Compound; Space group; System; Functional; Remark; Result; experiment
Lu3NiGa2Al3; P-62m; in the Sc3NiGa2Al3 lattice; vdW-DF-cx; -; DOS near E_F (about ±0.2 eV) 0.259 states/eV per atom; -
Cr2O3; Immm; parallel spins; HISS; -; calculated electronic band gap 3.9 eV; Cr2O3 (R-3c): band gap 3.3 eV (crystalline)
CrCo12Sn3; P4/mmm; -; r²SCAN; -; "DOS near E_F (about ±0.4 eV) 0.905 states/eV per atom; spin polarisation of the electronic states near the Fermi level -35.41 %; largest local magnetic moment (spin contribution) 1.602 μ_B"; -
C5H10N2O5; C2/c; at p = 1 GPa; DD-r²SCANH; -; calculated min. direct gap 8.887 eV; -
PtPd2NiGe4; Pm; ε_[001] = +3%, uniaxial; WC; -; mean atomic volume 16 Å3/atom; -
Fe7Pb; I4/mmm; -; EAM (force field); -; "c44 72.93 GPa; Voigt-Reuss-Hill Poisson ratio ν_VRH 0.336; v_L (polycrystal) 4.835 km/s; transverse elastic wave velocity in the polycrystal 2.402 km/s; Θ_D (elastic) 334.9 K"; -
MoPtCo6; P4/mmm; -; OFR2; -; mean atomic volume 11 Å3/atom; -
C3H9ClSi; P21/m; -; M08-SO; -; calculated electronic band gap 9.1 eV; -
Hf4AuCu2Ga; R-3m; -; MACE-MPA-0 (machine-learned potential); without LO-TO splitting; highest phonon wavenumber at q = 0 (without LO–TO splitting) 183 1/cm; -
SrHfO3; Cmcm; -; M08-SO; -; calculated min. direct gap 8.446 eV; SrHfO3 (Pnma): band gap 6.1 eV (film, spectroscopic ellipsometry)
Ti6Co5Ir; Immm; +2% axial strain along [010] at fixed cross-section; GGA-PBEsol; -; calculated electronic band gap 0.0 eV; -
GaNbF8; Cmmm; -; HSE06+D3; doubtful: two programs disagree under rev-vdW-DF2; unit-cell edge length b 8.062 Å; -